HfTe3 in P21/m was studied in r2SCAN+rVV10, where its Drude plasma frequency for E ∥ a equals 5.77 eV, its plasma frequency along the b axis equals 2.30 eV, its plasma frequency ωp along c equals 1.12 eV and its largest principal plasma frequency equals 5.77 eV.

Be2AlPSe2 (10-10) in P6_3mc, No. 186 was studied in r2SCAN, where its E_vac − E_VBM equals 5.73 eV.

Ca2TiSnSi2O10 in P-1, No. 2 was studied in HSE06 (remark: without LO-TO splitting), where its highest phonon wavenumber at q = 0 (without LO–TO splitting) equals 986 cm-1.

Sc2TcAl intermetallic in Fm-3m, No. 225 was studied in r2SCAN+rVV10, where its ρ_calc equals 5.00 g cm⁻³, its E_compound − E_competing phases equals 32 meV atom⁻¹, its cohesive energy equals 5.09 eV per atom and its DOS at the Fermi level equals 0.49 per eV per atom.

LiZnP in F-43m was studied in r2SCAN, where its formation energy from the elements equals -0.66 eV per atom.

ordered HfTe0.5Se0.5 in P-6m2, No. 187 was studied in r2SCAN+rVV10, where its bulk modulus B0 equals 125 GPa.

Within optB86b-vdW, potassium gold bismuth bromide (KAuBiBr) in P-3m1, No. 164 is found to have a magnetization M of 0.00 μB/atom.

ZnRh2Se4 in Fd-3m (temperature: 300) was studied in r2SCAN, where its highest principal lattice thermal conductivity (LTC) at 300 K from an r2SCAN phonon BTE calculation equals 14.00 W m⁻¹ K⁻¹, its mean κ_lat at 300 K with no phonon–isotope scattering (r2SCAN phonon BTE) equals 14.36 W m⁻¹ K⁻¹, its Γ_4ph/Γ_total of heat-carrying phonons at 300 K (r2SCAN, BTE) equals 4.6 %, its phonon MFP at 50% of cumulative κL at 300 K from the Boltzmann transport equation with r2SCAN equals 130.5 nm, its κL along a at 300 K (BTE, r2SCAN) equals 14.00 W m⁻¹ K⁻¹ and its b-axis κl at T = 300 K obtained by solving the BTE with the r²SCAN functional equals 14.00 W m⁻¹ K⁻¹.

Within r2SCAN, DyMg2Rh3 intermetallic in P-3m1, No. 164 is found to have a ρ_calc of 8.80 g cm⁻³ and a DOS at the Fermi level of 0.444 per eV per atom.

Within r2SCAN, sodium gallium vanadium oxide (Na3GaV2O4) in R-3m, No. 166 is found to have a magnetization M of 0.00 μB/atom.

Within linear response in PBEsol, ordered Hf0.25Ti0.75N in Pm-3m, No. 221 is found to have an electron-phonon mass enhancement parameter λ of 0.75.

Within an independent-particle absorption spectrum (r2SCAN, shifted to HSE06's gap), Ge2Se3 in Cmcm, No. 63 is found to have a calculated absorption onset relative to the band gap of 0.40 eV, a birefringence at 589 nm of 0.259 and a n(589 nm) of 3.03.

KDy2CuO4 in P-3m1 was studied in r2SCAN+U, where its atomic volume equals 15.7 Å³ per atom.

LiBe2AlS4 in Pc (temperature: 300) was studied in r2SCAN, where its κL along c at 300 K (r2SCAN-BTE) equals 27.71 W m⁻¹ K⁻¹.

Within r2SCAN+rVV10, AlSi8As in R3m, No. 160 is found to have an E_compound − E_competing phases of 46 meV atom⁻¹.

Within HSE06, gallium aluminum oxide (GaAlO3) in R-3, No. 148 is found to have a calculated bandgap of 6.04 eV. In experiments on GaAlO3 (alloy, R-3c), the band gap is 6.45 eV (film, XPS energy-loss onset).